GaAl2AsSb2 in P3m1; r2SCAN meta-GGA; V/N: 27.1 Å³ per atom
Cu3Ti-type Cu3Sn; vdW-DF2 (remark: doubtful: it relaxed to a cell whose proportions differ from the given one's by over 8%); V/N: 16.9 Å³ per atom; vs observed: volume = 14.05 Å³/atom (diffraction)
Te2Se in R3m, (0001) biaxial strain, ε = +1.2%; rev-vdW-DF2; V/N: 31.0 Å³ per atom
Ni3Sn in I4/mmm, (110) biaxial strain, ε = -1%; r2SCAN meta-GGA; V/N: 12.4 Å³ per atom; vs observed: unstrained Ni3Sn (Fm-3m): volume = 13.37 Å³/atom (diffraction)
Zn2GeTe4 in I-42m; HSE06 hybrid DFT; V/N: 31.3 Å³ per atom
PbCdSSe in P63mc; BEEF-vdW; V/N: 33.9 Å³ per atom
BaZnBiH in P3m1; DFT (PBEsol); V/N: 23.6 Å³ per atom
CsYIn2Br6 in R3; HSE06 hybrid DFT; V/N: 42.7 Å³ per atom